DFT results

According to rigid-ion Morse (force field), scandium oxide (Sc2O3) (space group R-3c) has a volume per atom of 11.7 Å^3/atom. Measurements on Sc2O3 (Ia-3) find a volume of 11.92 Å³/atom (diffraction).